DFT results

Ti4IrCu [P4/mmm], (110)-oriented surface, d_slab = 4.2 Å by DFT-PBEsol -> density of states within about 0.2 eV of the Fermi level 1.686 states/eV per atom
WAlO4 [C2/m] by DFT-PBEsol -> volume 10 Å³ per atom [measured: volume = 9.78 Å³/atom (diffraction)]
Au [Im-3m] by DFT (LDA) -> density of states within about 0.4 eV of the Fermi level 0.251 states/eV per atom
Ba2SrRuO6 [R-3], O-site S, 1 out of 18 by DFT-PBEsol (remark: not the ground state) -> lattice constant a 6.028 Å, lattice constant c 14.75 Å, mean distance from the doped site to its nearest neighbour 2.381 Å, change in volume per atom 3.619 %
YMnSi [Pnma], neutral Y-on-Mn antisite defect, calculated in a cell of 24 atoms by HSE12 -> density of states within about 0.4 eV of the Fermi level 0.371 states/eV per atom, spin polarisation near the Fermi level -0.35 %, net spin moment of the cell 6.593 μB, largest spin moment on one atom 4.287 μB
SrLaO [P-1] by DFT-HSE06 -> density of states within about 0.4 eV of the Fermi level 0.679 states/eV per atom
SrCaS2O8 [P-3m1], Cl substituting for O (1-fold site), 1 in 24 by MS1 -> net spin moment of the cell 1 μB, largest spin moment on one atom 0.275 μB
Ba2AgCu [R3m], neutral Ag vacancy, 28-atom cell, from the pure elements by DFT-HSE06 (remark: doubtful: it includes the strain energy of another functional's geometry) -> defect formation energy 0.9 eV
Pd5Se4 [P2_1/c], (010)-oriented surface, d_slab = 4.6 Å by DFT-PBEsol -> calculated band gap 0.0 eV
germanium disulphide [Fdd2], (100)-oriented surface, d_slab = 6.4 Å by BEEF-vdW -> electron affinity 4.4 eV
Ca2RhN2 [I4/mmm], (001)-oriented surface, d_slab = 18.4 Å by DFT-HSE06 (remark: doubtful: it includes the strain energy of another functional's geometry) -> surface energy 0.8 J/m²
Na2Li4W3O12 [P-1] by DFT-HSE06 (remark: doubtful: it includes the strain energy of another functional's geometry) -> energy of mixing from Li2WO4 and Na2WO4 in the R-3 structure 11.80 meV/atom
Nb2WMoSe8 [P3m1], V substituting for Nb (site 1 of 2), 1 in 8 by r2SCAN+rVV10 -> lattice constant a 3.376 Å, lattice constant c 26.10 Å, mean distance from the doped site to its 6 nearest neighbours 2.534 Å, change in volume per atom -0.017 %
TaMo5 [P-3m1], (10-10)-oriented surface, d_slab = 3.9 Å by HSEsol+SOC -> density of states within about 0.2 eV of the Fermi level 0.765 states/eV per atom
V4Cr2Mn3 [P-3m1], (10-11) surface, 12.6 Å film by HSEsol -> work function 3.9 eV
Y3Ge2 [P4/mbm] by DFT-PBEsol -> density of states within about 0.2 eV of the Fermi level 0.856 states/eV per atom
dirubidium rhodizonate [C2/m], neutral C interstitial, calculated in a cell of 28 atoms by DFT-r2SCAN -> largest shift of a host atom 0.997 Å
GeSi13 [P1], neutral Si monovacancy (site 3 of 7), 42-atom supercell, Ge-rich conditions by DFT (LDA) (remark: doubtful: it includes the strain energy of another functional's geometry) -> defect formation energy 3.8 eV
LaAu4AgGa2 [R-3m], (11-20)-oriented surface, d_slab = 8.9 Å by DFT-HSE06 (remark: doubtful) -> density of states within about 0.2 eV of the Fermi level 0.338 states/eV per atom
LaCu2P2 [P-3m1], (10-11)-oriented surface, d_slab = 12.1 Å by r2SCAN+rVV10 -> work function 4.1 eV
potassium trifluoromanganate, (100) film, thickness of about 9 Å, with substitution of the outermost F by H by PBEsol+DMFT -> largest lasting moment of a d shell in the paramagnet 4.915 μB, largest instantaneous moment of a d shell 4.923 μB
Hf6Al2N [Fm-3m], neutral H interstitial, calculated in a cell of 36 atoms by DFT-HSE06 -> density of states within about 0.4 eV of the Fermi level 0.585 states/eV per atom
Co3PdNi [R3m] by PBEsol+DMFT -> largest lasting moment of a d shell in the paramagnet 1.109 μB, largest instantaneous moment of a d shell 1.730 μB, mass enhancement of the quasiparticles 2.509
Pb3Sn3S2Se4 [P-3m1] by DFT-r2SCAN -> calculated gap between filled and empty levels 0.063 eV